Calculated properties

We ran DFT (PBEsol) on Cu3Ni (I4/mmm) and found that its V/N is 11 A^3/atom.
We ran hybrid DFT (HSE06) on IrMo2Si3 (P4/mmm) and found that its V/N is 13 A^3/atom.
We ran hybrid DFT (HSE06) on KO2Rb (C2/c) (uniaxial strain ∥ [001]: +2.25%) and found that its V/N is 21 A^3/atom.
We ran GFN1-xTB (tight binding) on ZrTi3N4 (Pmmm) and found that its V/N is 9 A^3/atom.
We ran DFT (PBEsol) on Mo3Ta2W (P4/mmm) and found that its V/N is 16 A^3/atom.
When CaO6PtRh (P312) is calculated with hybrid DFT (HSE06), the V/N is 13 A^3/atom.
When Mg3Ir2RhGa3 (P-62m) is calculated with DFT (LDA), the V/N is 15 A^3/atom.
We ran GAM on Mo3V2 (R-3m) and found that its V/N is 15 A^3/atom.
When Ge3Si (Pmma) is calculated with DFT (PBEsol), the V/N is 22 A^3/atom.
When Rb4HgP2 (R-3m) is calculated with PET-OMAD-S (machine-learned potential), the V/N is 39 A^3/atom.
We ran DFT (r2SCAN) on Au4Ga4LaSc2Y (C2/m) and found that its V/N is 20 A^3/atom.
We ran r2SCAN+rVV10 on CdO4Zn (P2_1/c) and found that its V/N is 11 A^3/atom.
When B1 OZn is calculated with SCAN, the V/N is 10 A^3/atom. As measured, OZn (P63mc) has a volume of 11.80 Å³/atom (diffraction).
We ran M06-SX on Ag2Cl3Cs (Immm) and found that its V/N is 29 A^3/atom.
We ran DFT (PBEsol) on ZrAuGa (F-43m) (+1.5% uniaxial strain along [001]) and found that its V/N is 20 A^3/atom.
When HgSSeZn (R3m) ((0001) in-plane biaxial strain of -1%) is calculated with DFT (r2SCAN), the V/N is 24 A^3/atom.
When Ti2CoSi (F-43m) is calculated with DFT (r2SCAN), the V/N is 13 A^3/atom.
We ran HSE06+D3 on ILi4N (P4/nmm) and found that its V/N is 21 A^3/atom.
When HfSTe (P6_3mc) is calculated with r2SCAN+rVV10, the V/N is 27 A^3/atom.
When AlAsIn3N2P (P1) is calculated with r2SCAN+D3(BJ)-ATM, the V/N is 19 A^3/atom.
When Pb3S3SeSn (R3m) is calculated with PET-MAD-S 1.6 (machine-learned potential), the V/N is 27 A^3/atom.
We ran HISS on CdZn4SeTe4 (R3m) (-1.2% biaxial strain in the (10-10) plane) and found that its V/N is 28 A^3/atom.
When CdKP (P-6m2) is calculated with hybrid DFT (HSE06), the V/N is 29 A^3/atom.
We ran hybrid DFT (HSE06) on Sn3Si3Ge2 (Cm) and found that its V/N is 26 A^3/atom.